First-principles data

Compound	Symmetry	Theory	Remark	Bulk modulus K [GPa]	experiment
Fe2 P2 Ta1	P-3m1	SevenNet-l3i5 (machine-learned potential)	-	215	-
Au1 Cu2 In4	C2/m	DFT-PBEsol	-	81	-
Co1 Fe1 Ga2 Hf2 Ir2	P-4m2	MACE-MPA-0 (machine-learned potential)	-	195	-
Nb1 Rh5 V4	P4/mmm	MACE-MPA-0 (machine-learned potential)	-	218	-
Pt3 V1	Pmmn	DFT-r2SCAN	-	272	-
Ir1 Mn1 Mo1 Ta1	F-43m	DFT-r2SCAN	doubtful	227	-
Se1 Sn1 Te1 Zn1	Cc	PET-OMAD-S (machine-learned potential)	-	33	-
Ni5TlAs	P4/mmm	PET-OMat-S (machine-learned potential)	-	149	-
Li	Im-3m	WC	-	13	bulk modulus = 11.9 GPa (298 K, from elastic constants measured by EBSD-coupled nanoindentation)
Si1 Ta2	I4/mmm	SOGGA	-	214	-
Ir3Te2	R32	PET-OMat-S (machine-learned potential)	-	144	-
Cd1 Ir7	Fm-3m	GFN1-xTB (tight binding)	-	192	-